DFT results

Hg2I3Br [Cm] was studied in HSE06, where its computed least direct gap equals 2.84 eV and its computed band gap with spin-orbit coupling equals 2.53 eV.

Within HSE06, Ra3Bi2O8 [R-3m] is found to have a computed least direct gap of 2.74 eV.

Within HSE06, olivine-type Mg2S4Si is found to have a computed least direct gap of 4.02 eV.

Within HSE06, Li5ScO4 [Pbca] is found to have a computed least direct gap of 6.28 eV.

Ba2Ga6O11 [Pnnm] was studied in HSE06, where its computed least direct gap equals 4.61 eV and its computed band gap with spin-orbit coupling equals 4.54 eV.

Within HSE06+D3, Pb2Bi2Se5 [P-3m1] is found to have a computed least direct gap of 0.71 eV, a computed band gap with spin-orbit coupling of 0.00 eV, a density of 8.23 g/cm³ and an energy above competing phases of 3 meV/atom.

Within HSE06, Ag3PS4 [Pmn2_1] is found to have a computed least direct gap of 2.21 eV, a computed band gap with spin-orbit coupling of 2.20 eV, a density of 4.56 g/cm³ and an energy above competing phases of -30 meV/atom. In experiments on it, the band gap is 2.43 eV (powder, diffuse reflectance) and the optical gap is 2.43 eV (at room temperature, by diffuse reflectance).

Within HSE06, TlAgO2 [R-3m] is found to have a computed least direct gap of 0.78 eV.

BeHgSe2 [I-42d] was studied in r2SCAN+rVV10, where its computed least direct gap equals 1.38 eV.

Within HSE06, Ag2BeSiS4 [Pc] is found to have a computed least direct gap of 3.61 eV and a computed band gap with spin-orbit coupling of 3.58 eV.

CuIn3P2S2 [P-4m2] was studied in HSE06, where its computed least direct gap equals 1.06 eV and its computed band gap with spin-orbit coupling equals 1.06 eV.

As4Ga4HgS [Cm] was studied in HSE06, where its computed least direct gap equals 1.19 eV.

Within HSE06, La2NbO8Ta [I-4m2] (non-spin-polarized) is found to have a computed least direct gap of 6.09 eV and a density of 5.71 g/cm³.

Mg3ZnSe4 [P-43m] was studied in HSE06, where its computed least direct gap equals 3.17 eV, its computed band gap with spin-orbit coupling equals 3.04 eV, its density equals 3.69 g/cm³ and its energy above competing phases equals 14 meV/atom.

Within HSE06, Ga2O8V3 [Cmce] is found to have a computed least direct gap of 1.04 eV and a computed band gap with spin-orbit coupling of 0.95 eV.

Within HSE06, BiGdS3 [Pnma] is found to have a computed least direct gap of 2.43 eV.

Within HSE06, Ba2O6TeZn [C2/m] is found to have a computed least direct gap of 3.85 eV and a computed band gap with spin-orbit coupling of 3.86 eV. In the lab, Ba2O6TeZn (12-layer polytype, R-3m) shows a band gap of 3.52 eV (powder, UV-visible absorption).

Within HSE06, HgS3Zn2 [Imm2] is found to have a computed least direct gap of 2.07 eV and a computed band gap with spin-orbit coupling of 2.06 eV.

Mn3O6W [R-3] was studied in HSE06, where its computed least direct gap equals 2.75 eV.

Ag2ZnSiS4 [Pc] was studied in HSE06, where its computed least direct gap equals 3.11 eV and its computed band gap with spin-orbit coupling equals 2.99 eV. In experiments on it, the band gap is 3.28 eV (monoclinic, direct).

Within r2SCANh, CdTe5Zn4 [I-4] is found to have a computed least direct gap of 2.18 eV and a density of 5.65 g/cm³.

Within HSE06, CoP3Si3 [P2_1] is found to have a computed least direct gap of 2.07 eV. Experiment gives it a smallest direct gap of 1.63 eV (powder, diffuse reflectance).

Within HSE06, monoclinic Gd2MoO6 is found to have a computed least direct gap of 3.46 eV and a computed band gap with spin-orbit coupling of 3.45 eV. Experiment gives Gd2MoO6 (C2/c) a band gap of 3.28 eV (powder, absorption edge from reflection spectrum).

Cu2ZnSiSeS3 [Cm] was studied in HSE06, where its computed least direct gap equals 2.27 eV and its computed band gap with spin-orbit coupling equals 2.27 eV.

Within HSE06, sulvanite-type Cu3NbTe4 is found to have a computed least direct gap of 2.08 eV, a computed band gap with spin-orbit coupling of 1.53 eV, a density of 6.04 g/cm³ and an energy above competing phases of -90 meV/atom.

Within HSE06, rhombohedral BiFeO3 [R3c] is found to have a computed least direct gap of 3.48 eV.

Within r2SCAN+rVV10, CsLi2PSe4 [I-42m] is found to have a computed least direct gap of 1.94 eV.

Within HSE06, BaSeF [Cmce] is found to have a computed least direct gap of 2.62 eV.

Within HSE06, AlO4P [P2_1] is found to have a computed least direct gap of 7.36 eV, a density of 2.11 g/cm³ and an energy above competing phases of -101 meV/atom. Experiment gives AlO4P (berlinite, P3121) a density of 2.57 g/cm³.

Within HSE06, CsDyMgTe3 [Cmcm] (remark: 4f levels left out) is found to have a computed least direct gap of 2.48 eV.

FeO5Ti2 [Cmcm] was studied in HSE06, where its computed least direct gap equals 1.82 eV.

Na3OBr [Pm-3m] was studied in HSE06, where its computed least direct gap equals 3.44 eV.